Computed values

1. Rh12TiAl3 (Fmm2): PET-MAD-S 1.6 (machine-learned potential) bulk modulus B 215 GPa
2. monoclinic NaH₃N₂C₂O₃ (P2₁/m), phosphorus dopant on an oxygen site (site 1 of 3), 1 of 12 replaced: DFT (LDA) cell spin magnetic moment 1 μB, highest spin magnetic moment among all atomic sites 0.941 μB
3. PdAg4Zn5 (P4/mmm), (101) surface, 9.1 Å film: mTASK average DOS within approximately ±0.2 eV of the Fermi level 0.273 states/eV per atom
4. trigonal Ba₃OS₂ (P-3m1), neutral missing barium atom (next to 3 O and 3 S), 24-atom host supercell, chemical potentials taken from the elemental phases: DFT (r2SCAN) formation energy 7.14 eV
5. tetragonal europium(II) molybdate (EuMoO₄) (I4₁/a), (001) surface plane, 5.8 Å slab: DFT (r2SCAN) specific surface energy 0.58 J/m²
6. tetradymite-type Bi₂Te₂Se (R-3m), scandium dopant on a bismuth site, 1 of 14 replaced: r2SCAN+rVV10 substitution energy E_sub -3.18 eV
7. rhombohedral MgPt₂Zn₂Ga₂ (11-20) surface (R-3m), 8.6 Å slab: DFT-PBEsol computed electronic band gap 0.00 eV
8. cubic NaBaHgBi (110) surface (F-43m), 14.1 Å slab: hybrid DFT (HSE06) computed electronic band gap 0.71 eV
9. orthorhombic CsBeF₃ (P2₁2₁2₁): hybrid DFT (HSE06) computed E_g^dir 9.004 eV
10. monoclinic LaCuO₃ (P2₁/c), neutral missing copper atom, 40 atoms per supercell: PBEsol+D3 cell spin magnetic moment 3 μB, highest spin magnetic moment among all atomic sites 0.730 μB
11. tetragonal PdAg₈ (I4/mmm), neutral silver self-interstitial, 27 atoms per supercell: DFT (r2SCAN) (remark: doubtful) average DOS within approximately ±0.4 eV of the Fermi level 0.213 states/eV per atom
12. tetragonal AgSn (110) surface (I4/m), 15.0 Å slab: hybrid DFT (HSE06) computed electronic band gap 0.00 eV
13. monoclinic Sb₂S₂Se (C2/m), neutral missing antimony atom (3-fold site), 30 atoms per supercell: HSE06+D3(BJ) computed largest energy gap near the Fermi level 1.369 eV, computed highest occupied to lowest unoccupied eigenvalue gap 0.000 eV; vs experiment: Sb2S2Se (alloy, Pnma): band gap 1.42 eV (film, optical transmission)
14. cubic Mn₂CoAl (F-43m), antimony dopant on an aluminum site, 1 of 8 replaced: hybrid DFT (HSE06) (remark: doubtful: the moment doesn't fit the electron count, so bands are partly filled on this k-mesh) computed highest occupied to lowest unoccupied eigenvalue gap 0.000 eV, cell spin magnetic moment 66.75 μB, highest spin magnetic moment among all atomic sites 3.796 μB
15. triclinic Mg₄ZrTiO₈ (P-1): DFT (r2SCAN) avg. distance from Ti to its 6 NNs 2.004 angstrom
16. Ti6GaSn2 (P31m), neutral Sn interstitial, 27-atom cell, from the pure elements: hybrid DFT (HSE06) (remark: doubtful: it includes the strain energy of another functional's geometry) formation energy 4.27 eV
17. cubic Ta₄SiSe₈ (F-43m), bismuth dopant on a silicon site, 1 of 4 replaced: DFT (r2SCAN) average DOS within approximately ±0.4 eV of the Fermi level 0.521 states/eV per atom
18. cubic ScAgCuAl (F-43m), neutral silver-on-aluminum antisite, 32-atom host supercell, chemical potentials taken from the elemental phases: DFT-PBEsol formation energy 0.85 eV
19. La2FeGaC (P4/mmm): DFT (r2SCAN) cell parameter a 5.411 angstrom, c 3.731 angstrom, volumetric mass density 6.316 g/cm^3, average nearest-neighbor distance 2.485 angstrom, avg. distance from Ga to its 8 NNs 3.286 angstrom
20. SrPt3P (C2/m), Pd substituting for Pt (12-fold site), 1 in 18: DFT-PBEsol average DOS within approximately ±0.4 eV of the Fermi level 0.395 states/eV per atom
21. rhombohedral Rb₄CdP₂ (R-3m), germanium dopant on a phosphorus site, 1 of 8 replaced: DD-RSH-CAM (remark: doubtful) computed largest energy gap near the Fermi level 1.171 eV, computed highest occupied to lowest unoccupied eigenvalue gap 1.171 eV
22. TaSi2C3 (Cm), neutral Si interstitial, 36-atom cell, from the pure elements: OFR2 (remark: doubtful: it includes the strain energy of another functional's geometry) formation energy 2.73 eV
23. Ti3Sn (Pm-3m), Zr substituting for Sn, 1 in 8: r2SCAN-L average DOS within approximately ±0.4 eV of the Fermi level 1.390 states/eV per atom
24. rhombohedral AgBS₂ (R3c), potassium dopant on a silver site, 1 of 6 replaced: DFT (LDA) (remark: doubtful: it includes the strain energy of another functional's geometry) substitution energy E_sub -2.45 eV